First-principles data

VSiSb (P4/nmm), (100) face, 3.5 Å film by DFT (LDA) (remark: doubtful: the run may have ended in a false, metastable or unconverged electronic or spin state) => density of states N(E) averaged over approximately E_F ± 0.2 eV 1.737 states/eV per atom, largest single-site spin moment (m_max) 0.000 Bohr magnetons
Ba2MgAl7 (P-4m2) by r²SCAN-L => density of states N(E) averaged over approximately E_F ± 0.4 eV 0.289 states/eV per atom
Ti5Ta (P-62m), (10-10) face, 13.0 Å film by hybrid DFT (HSE06) => theoretical energy band gap 0.00 eV
CrIr2Rh (I4/mmm), neutral Rh antisite on the Cr site (RhCr), 32-atom cell by DFT (r2SCAN) => density of states N(E) averaged over approximately E_F ± 0.4 eV 0.986 states/eV per atom, spin polarization P close to the Fermi level 6.68 %, net μ_spin per cell 11.23 Bohr magnetons, largest single-site spin moment (m_max) 2.272 Bohr magnetons
Nb4AlB (P4/mcc), (101) face, 7.7 Å film by MACE-MPA-0 (machine-learned potential) => γ_surf 2.21 J/m^2
PdO2F2 (P-1), neutral vacant F site (VF) (site 2 of 2), 30-atom cell, from the pure elements by DFT (r2SCAN) (remark: doubtful: it includes the strain energy of another functional's geometry) => E_form 3.01 eV
Ca2HfIr3 (P63/mmc) by DFT (LDA) => density of states N(E) averaged over approximately E_F ± 0.4 eV 0.649 states/eV per atom
Fe2Pt4Ni3 (C2/m) by PET-OMat-S (machine-learned potential) => B_0 204 GPa
Mo2V2S5Se3 (Pm), Nb incorporated on the vanadium sublattice (Nb_{V}) (next to 1 S and 5 Se), 1 in 4 by r²SCAN+D3(BJ) => energy of substitution -0.39 eV
Ag2SnAsSe4 (P1), neutral vacant As site (VAs), 32-atom cell by DFT (r2SCAN) => average outward relaxation of the first-neighbor shell around the defect 0.377 angstrom, maximum change in position of a host atom 0.608 angstrom
ZrCoSi (P21/m) by hybrid DFT (HSE06) => theoretical energy band gap 0.00 eV
Zn2Ge3O8, (100)-oriented film, about 10 Å thick (on the ordered crystal's own axes), with Cd for the outermost Zn by hybrid DFT (HSE06) => ionisation energy 5.75 eV
BaSeAsPO8 (Cm) by hybrid DFT (HSE06) => formation energy per atom -1.74 eV per atom
α-Cu3V2O8 (P-1), Bi incorporated on the vanadium sublattice (Bi_{V}), 1 in 4 by HLE16 => net μ_spin per cell 6 Bohr magnetons, largest single-site spin moment (m_max) 0.497 Bohr magnetons
CdI2-type SiS2 (P-3m1), Cd incorporated on the Si sublattice (CdSi), 1 in 9 by hybrid DFT (HSE06) (remark: doubtful: it includes the strain energy of another functional's geometry) => energy of substitution 3.45 eV
La4Co2Sn5 (C2/m) by DFT (PBEsol) => formation energy per atom -0.66 eV per atom
Hf3Sc3Ru4Ni2 (I4/mmm) by MACE-MPA-0 (machine-learned potential) => B_0 154 GPa
Ta8Ag (C2/m) by DFT (r2SCAN) => density of states N(E) averaged over approximately E_F ± 0.4 eV 0.850 states/eV per atom
HfVAu4 (P4/mmm), (101) face, 12.8 Å film by DFT (PBEsol) => WF 4.94 eV
Hf2Fe3Sn (P63/mmc), neutral Sn antisite on the Hf site (SnHf), 36-atom cell, from the pure elements by DFT (PBEsol) => E_form 1.16 eV
Nb4VRu (P4/mmm), (101) surface, 9.0 Å film by PET-OMat-S (machine-learned potential) => γ_surf 2.43 J/m^2
HfNbNi2Si4 (P4mm) by MACE-MPA-0 (machine-learned potential) => average volume per atom 14.5 Å3/atom
NbNi2Te2Se (P21/m) by HSE03+SOC => theoretical energy band gap 0.00 eV
Ga7AlP8 (Pm), neutral P vacancy (site 4 of 6), 32-atom cell by r²SCAN+rVV10 => theoretical width of the largest electronic gap close to E_F 0.882 eV, theoretical gap between the highest occupied and lowest unoccupied levels 0.240 eV
Mo2S3Se (Pmc21), neutral Se-on-S antisite (site 2 of 3), 24-atom cell by PBE0 => theoretical width of the largest electronic gap close to E_F 2.104 eV, theoretical gap between the highest occupied and lowest unoccupied levels 2.104 eV; vs experiment: Mo2S3Se (alloy, P63/mmc): optical gap = 1.79 eV (1 layer, photoluminescence)
TiMnO4 (P2/c), (001) surface, 9.7 Å film by DFT (r2SCAN) (remark: not the ground state) => theoretical energy band gap 1.11 eV
MgYPt2P2 (P63/mmc), Lu incorporated on the Y sublattice (LuY), 1 in 6 by rev-vdW-DF2 => density of states N(E) averaged over approximately E_F ± 0.4 eV 0.360 states/eV per atom
TiIr2Ga (I4/mmm), (100) face, 8.1 Å film by DFT (PBEsol) => WF 4.59 eV
Pd5Al6 (C2/m), neutral Pd-on-Al antisite (13-fold site), 33-atom cell by DFT (r2SCAN) => density of states N(E) averaged over approximately E_F ± 0.4 eV 0.332 states/eV per atom
Fe12PdPt3 (Im-3m) by DFT (PBEsol) => average volume per atom 12.4 Å3/atom
ordered Cd0.75Hg0.25S (Pm-3m) by DFT (r2SCAN) => 589 nm reflectivity 27.93 %, n(589 nm) 3.235, n(193 nm) 1.469, optical constant k at λ = 193 nm 1.823
CaTaPd6 (P4/mmm) by DFT (PBEsol) => average volume per atom 15.7 Å3/atom